DFT results

Calculations on LiNbSe3 (R-3) with vdW-DF-C09 yield a volume per atom of 22.2 Å³/atom.
With HSE, we obtain for Co2WSi3 (P-4m2) (-0.8% biaxial strain in the (001) plane) a volume per atom of 13.1 Å³/atom.
Calculations on Ba2AuNiSb2 (P-6m2) with HSE yield a volume per atom of 29.9 Å³/atom.
With HSE, we obtain for LiHfIrSn (F-43m) a calculated E_g of 2.36 eV.
Calculations on NiFe (Pm-3m) with revTPSS yield a net spin moment of 1.76 μB/atom. In experiments on Fe0.5Ni0.5 (alloy, Fm-3m), the saturation moment per atom is 1.69 μB (experimental value quoted from Swartzendruber et al.).
Calculations on BaSrZnBi2 (Cmc21) with MACE-MPA-0 (machine-learned potential) yield a modulus of rigidity (Hill average) of 14.61 GPa, a Young's modulus E in the Hill approximation of 36.85 GPa, a polycrystalline Poisson's ratio ν (Hill average) of 0.261, a polycrystalline longitudinal sound velocity of 2.631 km s⁻¹, a polycrystalline shear wave velocity of 1.497 km s⁻¹ and an elastic Debye temperature θ_D of 149.9 K.
With PET-OMat-S (machine-learned potential), we obtain for PbZn4SSe4 (I-4m2) a formation energy from the elements of -0.62 eV atom⁻¹.
Calculations on WCu7 (Fm-3m) (on the lattice of WRh7) with PBEsol+SOC (remark: doubtful) yield a net spin moment of 0.00 μB/atom.
With PBE+U, we obtain for V3InGa2O9 (P21) a largest local spin magnetic moment μ_spin of 1.930 μ_B.
With BEEF-vdW, we obtain for Hf2SnSe6 (P-31m) a c44 of 2.77 GPa and a polycrystalline Poisson's ratio ν (Hill average) of 0.264.
Calculations on Na2NiO2 (Immm) (-1.5% biaxial strain in the (100) plane, other dimensions held) with r²SCAN yield a direction-averaged hole mass m_h (harmonic mean) of 3.397 m_0, an elastic strain energy of 3.531 meV atom⁻¹ and a direction-averaged in-plane stress σ_ip (positive for tension) of -3.207 GPa.
Calculations on Mo2GaC MAX phase (P63/mmc) (+1.5% uniaxial strain along [11-20], other dimensions held) with TM (remark: doubtful: the cell isn't fully relaxed) yield a D(E) averaged from about 0.2 eV below to about 0.2 eV above E_F of 0.581 states/eV per atom, an elastic strain energy of 3.503 meV atom⁻¹ and a uniaxial normal stress (compression negative) of 4.800 GPa.